When L12 VRh3 is calculated with PET-OMAD-S (machine-learned potential) (remark: without LO-TO splitting), the highest zone-center phonon frequency is 235 cm⁻¹.
As measured, unstrained Te (trigonal, P3121) has a highest zone-centre phonon of 140 cm⁻¹ (300 K, Raman scattering). When trigonal Te (tellurium) (space group P3121) (+3% shear strain between [0001] and [1-100]) is calculated with vdW-DF3-opt1 (remark: doubtful: it relaxed to a cell whose proportions differ from the given one's by over 8%; without LO-TO splitting), the highest zone-center phonon frequency is 127 cm⁻¹.
When tetragonal CdGa2PbAs4 (space group I-42m) is calculated with MACE-MPA-0 (machine-learned potential) (remark: without LO-TO splitting), the highest zone-center phonon frequency is 218 cm⁻¹.
When orthorhombic FeAl (iron monoaluminide) (space group Imma) is calculated with HSE06 (remark: doubtful: it relaxed to a cell whose proportions differ from the given one's by over 8%; without LO-TO splitting), the highest zone-center phonon frequency is 367 cm⁻¹.
When tetragonal CuMnSb (space group P4/nmm) is calculated with GGA-PBEsol (remark: without LO-TO splitting), the highest zone-center phonon frequency is 268 cm⁻¹.
We ran GGA-PBEsol on Na2InGaSe4 (space group I-42m) (remark: without LO-TO splitting) and found that its highest zone-center phonon frequency is 265 cm⁻¹.
When tetragonal YCo2Ge2 (space group I4/mmm) (+3% biaxial strain in the (001) plane, other dimensions held) is calculated with HSE06 (remark: without LO-TO splitting), the highest zone-center phonon frequency is 282 cm⁻¹.
When monoclinic Hg3ZnSe3Te (space group Pm) is calculated with GGA-PBEsol (remark: without LO-TO splitting), the highest zone-center phonon frequency is 211 cm⁻¹.
We ran LDA on monoclinic Se2Br (space group C2/m) (remark: without LO-TO splitting) and found that its highest zone-center phonon frequency is 261 cm⁻¹.
Measurements on unstrained GeO2 (rutile, P42/mnm) find a highest zone-centre phonon of 870 cm⁻¹ (single crystal, B2g, Raman). We ran r²SCAN on rutile germanium dioxide (space group P42/mnm) (+4.5% shear strain between [001] and [110]) (remark: without LO-TO splitting) and found that its highest zone-center phonon frequency is 857 cm⁻¹.
When hexagonal PtIr2Cu3 (space group P-6m2) (on the lattice of PtNi2Cu3) is calculated with r²SCAN (remark: without LO-TO splitting), the highest zone-center phonon frequency is 304 cm⁻¹.
We ran r²SCAN on 211 MAX phase Zr2AlC (remark: without LO-TO splitting) and found that its highest zone-center phonon frequency is 566 cm⁻¹.
When tetragonal BaCo2Sb2 (space group I4/mmm) (on the lattice of BaRh2Sb2) is calculated with HSE06 (remark: doubtful: the run may have ended in a false, metastable or unconverged electronic or spin state; without LO-TO splitting), the highest zone-center phonon frequency is 254 cm⁻¹.
We ran MACE-MPA-0 (machine-learned potential) on trigonal CsGeSbI6 (space group P312) (at 2 GPa) (remark: without LO-TO splitting) and found that its highest zone-center phonon frequency is 168 cm⁻¹.
When trigonal HgZnS2 (space group P3m1) is calculated with LDA (remark: without LO-TO splitting), the highest zone-center phonon frequency is 339 cm⁻¹.
When cubic titanium carbide (+0.75% uniaxial strain along [001]) is calculated with GGA-PBEsol (remark: without LO-TO splitting), the highest zone-center phonon frequency is 543 cm⁻¹.
We ran r²SCAN on orthorhombic Zr2CoIr3In2 (space group C222) (remark: without LO-TO splitting) and found that its highest zone-center phonon frequency is 252 cm⁻¹.
When cubic Mg7ZnSi4 (space group P-43m) is calculated with GGA-PBEsol (remark: without LO-TO splitting), the highest zone-center phonon frequency is 326 cm⁻¹.
We ran r²SCAN on rhombohedral Sc2In2AlN5 (space group R3m) (at 2 GPa) (remark: without LO-TO splitting) and found that its highest zone-center phonon frequency is 686 cm⁻¹.
Experimentally, KZnF3 (Pm-3m) has a highest zone-centre phonon of 440 cm⁻¹ (cubic perovskite, highest of three infrared-active f1u modes, infrared absorption). We ran GGA-PBEsol on perovskite potassium zinc fluoride (space group Pm-3m) (remark: without LO-TO splitting) and found that its highest zone-center phonon frequency is 412 cm⁻¹.
We ran r²SCAN on rhombohedral Cd5S2Se3 (space group R-3m) (remark: without LO-TO splitting) and found that its highest zone-center phonon frequency is 262 cm⁻¹.
When AgAlSiSe4 (space group I-4) (+2% uniaxial strain along [001], other dimensions held) is calculated with GGA-PBEsol (remark: without LO-TO splitting), the highest zone-center phonon frequency is 410 cm⁻¹.
Experimentally, unstrained FeGe (cubic B20, P213) has a highest zone-centre phonon of 290 cm⁻¹ (single crystal, far-infrared reflectivity). When hexagonal iron germanide (space group P6/mmm) (-3.6% uniaxial strain along [1-100], other dimensions held) is calculated with r²SCAN (remark: without LO-TO splitting), the highest zone-center phonon frequency is 339 cm⁻¹.
We ran GGA-PBEsol on rhombohedral Al2PAs (space group R-3m) (+0.8% biaxial strain in the (0001) plane) (remark: without LO-TO splitting) and found that its highest zone-center phonon frequency is 345 cm⁻¹.